As₂STeSe (P2/m, monoclinic); HSE; calculated smallest direct gap 0.809 eV
BiO₂ (C2/c, monoclinic); HSE (remark: doubtful: this method may have relaxed the cell to another structure than the given one); calculated smallest direct gap 2.682 eV [experiment: optical gap 2.0 eV (monoclinic, powder, UV-Vis diffuse reflectance)]
Sc₄Se₃SCl₄ (Fmm2, orthorhombic), under biaxial strain of +2% in the (001) plane, other dimensions fixed; DD-RSH-CAM; calculated smallest direct gap 3.485 eV
LaAuS₂ (Pnnm, orthorhombic); LDA+SOC; calculated smallest direct gap 1.265 eV
ScInN2 (R3m), +1.5% uniaxial strain along [0001], other dimensions held; evGW@r2SCAN; calculated smallest direct gap 2.303 eV
K₂NaSbO₄ (I-4, tetragonal); DSH; calculated smallest direct gap 6.997 eV
GeH₃Cl (Cmc2₁, orthorhombic), under 4.5 GPa; GW (G0W0 from HSE06); calculated smallest direct gap 7.564 eV
MgC2 (P42/mnm), +0.5% biaxial strain in the (001) plane; M06-2X; calculated smallest direct gap 6.762 eV
In₃GaAlAs₅ (Imm2, orthorhombic), in the In₃GaAlP₅ lattice; r²SCAN; calculated smallest direct gap 1.191 eV
Na₂MgBrClI₂ (Immm, orthorhombic); DFT-LDA; calculated smallest direct gap 2.921 eV
In2GaAl2Sb5 (I-4m2); GW (G0W0 from HSE06); calculated smallest direct gap 1.233 eV
Ti₂Sn₃S₇Se₃ (P3m1, trigonal), under uniaxial strain of -0.75% in the [11-20] direction; HSE06+D3(BJ); calculated smallest direct gap 0.858 eV; energy relative to the unstrained cell 0.620 meV/atom; uniaxial stress, positive in tension -1.168 GPa
cristobalite-type BAsO₄, under biaxial strain of +2.4% in the (110) plane, other dimensions fixed; RS-DDH; calculated smallest direct gap 8.597 eV
BS (Fmm2, orthorhombic), in the BSe lattice; HSE06+D3; calculated smallest direct gap 3.695 eV
CaCuN (P4₂/mmc, tetragonal); PBEsol+SOC; calculated smallest direct gap 0.275 eV
SrClBr (R-3m, rhombohedral), in the BaClBr lattice; TASK; calculated smallest direct gap 7.416 eV
Cs₂RbRhCl₆ (Fm-3m, cubic), shear strain of +3% between the [110] and [001] directions; r²SCAN; calculated smallest direct gap 2.146 eV
Cs2MgTiTe4 (I-42m); HSE; calculated smallest direct gap 2.253 eV; hole mass (harmonic mean over directions) 1.169 m_e
GaB₂P₃ (P3m1, trigonal); HSE; calculated smallest direct gap 2.099 eV
Ga₂AlN₃ (I-4m2, tetragonal), uniaxial ε_[110] = +1.6%, ε_⊥ = 0; LAK; calculated smallest direct gap 3.001 eV [experiment: Ga2AlN3 (alloy, P63mc): band gap 4.09 eV (film, photoluminescence peak)]
tetragonal BaO2 (I4/mmm), -0.75% uniaxial strain along [110]; SCAN0; calculated smallest direct gap 4.826 eV
KTaAs₂ (I-42d, tetragonal), +1.6% biaxial strain parallel to (001); evGW@r2SCAN; calculated smallest direct gap 1.345 eV
CaMgPH (R-3m); HSE; calculated smallest direct gap 3.148 eV
ordered Mg₀.₅Zn₀.₅O (P-6m2, hexagonal); r2SCAN+D3(BJ); calculated smallest direct gap 2.552 eV [experiment: Mg0.5Zn0.5O (alloy, P63mc): band gap 4.5 eV (film)]
MgAgGaSe₃ (Cm, monoclinic); evGW0@r2SCAN; calculated smallest direct gap 1.656 eV
SnHgSe₂ (P6₃mc, hexagonal); HISS+SOC; calculated smallest direct gap 1.302 eV
AgCdInSe₃ (Cm, monoclinic); HSE; calculated smallest direct gap 0.748 eV
Zn₂As₂O₇ (C2/m, monoclinic), in the Mn₂As₂O₇ lattice; HSE; calculated smallest direct gap 4.154 eV
BeO (P42/mnm); HSE; calculated smallest direct gap 9.080 eV [experiment: BeO (P63mc): band gap 10.4 eV]
HgInBr (F-43m, cubic), in the HgInI lattice; r²SCAN; calculated smallest direct gap 2.543 eV
γ-Mg₂GeO₄, under uniaxial strain of -3% in the [001] direction; GW (G0W0 from HSE06); calculated smallest direct gap 6.773 eV [experiment: Mg2GeO4 (spinel, Fd-3m): optical gap 5.1 eV (film, spectroscopic ellipsometry)]
GaAl₅NAs₅ (P3m1, trigonal); HSE; calculated smallest direct gap 0.559 eV